{"compound": "Pb3ZrTi2O9", "space_group": "Pmm2, orthorhombic", "method": "r2SCAN", "lattice constant a [Å]": 3.966, "lattice parameter b [Å]": 11.79, "c lattice constant [Å]": 4.368, "density [g/cm^3]": 7.745, "average nearest-neighbor distance [Å]": 2.015}
{"compound": "Al4NPSb2", "space_group": "R3m, rhombohedral", "system": "at 2 gigapascals", "method": "r2SCAN", "volumetric change [%]": -2.653}
{"compound": "TiSnS2Se2", "space_group": "P3m1, trigonal", "system": "biaxially strained by -1% in the (0001) plane", "method": "MACE-MPA-0+D3(BJ) (machine-learned potential)", "volume [Å³/atom]": 21.9}
{"compound": "AlInGa2O6", "space_group": "P-3m1", "method": "PBEsol", "remark": "without LO-TO splitting", "highest phonon wavenumber at q = 0 (without LO–TO splitting) [cm^-1]": 676}
{"compound": "Ta3AlC2", "space_group": "P63/mmc", "system": "-0.75% biaxial strain in the (0001) plane", "method": "PET-OMAD-S (machine-learned potential)", "energy difference ΔE with respect to the unstrained lattice [meV/atom]": 1.672, "mean biaxial stress (tension positive) [GPa]": -2.773}
{"compound": "Pb2TiZrO6", "space_group": "Amm2", "method": "PBEsol", "ΔHf [eV atom⁻¹]": -2.44}
{"compound": "HfZrO4", "space_group": "P-4m2, tetragonal", "system": "biaxially strained by -1.6% in the (001) plane", "lab value": "Hf0.5Zr0.5O2 (ferroelectric orthorhombic, Pca21): static permittivity = 40 (film, 10 nm, C-V measurement)", "method": "PBE", "static relative permittivity": 58.1}
{"compound": "RuNi2Ga", "space_group": "Fm-3m", "method": "PBE", "volume [Å³/atom]": 12.6}